Simulation summary

Q: What does r²SCAN give for Ba$_{3}$(AsO$_{4}$)$_{2}$ (barium arsenate) (space group R$\bar{3}$m)?
A: The volume is 15.8 Å³/atom.
In experiments on it, the volume is 15.63 Å³/atom (diffraction).

Q: What does r²SCAN give for ordered Hf$_{0.5}$Ti$_{0.5}$O$_{2}$ (space group P2$_{1}$2$_{1}$2)?
A: The shear modulus μ is 90 GPa and the elastic modulus (E) is 238 GPa.

Task: estimate the r²SCAN+D4 result for Te$_{3}$SO$_{12}$ (space group P2$_{1}$).
Answer: formation enthalpy -1.02 eV/atom

Q: What does r²SCAN give for Ta$_{2}$C (tantalum hemicarbide) (space group P6$_{3}$mc)?
A: The formation enthalpy is -0.62 eV/atom.
Measurements on Ta2C (P-3m1) find a formation enthalpy of -202.92 kJ/mol (298 K).

Task: estimate the r²SCAN result for Ti$_{3}$VO$_{6}$ (space group R$\bar{3}$).
Answer: K$_{0}$ 220 GPa

Task: estimate the HSE06 result for Cs$_{16}$PbTh$_{7}$Se$_{24}$ (space group Cm).
Answer: theoretical band gap with SOC 1.27 eV, volumetric mass density 5.25 g/cc and energy above the convex hull of competing phases 30 meV/atom

Task: estimate the r²SCAN0 result for Mg$_{8}$WO$_{4}$(SO$_{4}$)$_{7}$ (space group Cmm2).
Answer: magnetic moment per atom 0.00 μB/atom

Q: What does r²SCAN+rVV10 give for Cs2UO4 (space group Cmmm)?
A: The volumetric mass density is 6.37 g/cc, the energy above the convex hull of competing phases is 35 meV/atom and the cohesive energy (E$_{coh}$) is 5.56 eV/atom.
Experiment gives Cs2UO4 (I4/mmm) a density of 6.59 g/cm³ (ceramic, 298 K, theoretical density from X-ray lattice parameters, spark plasma sintered sample, powder XRD).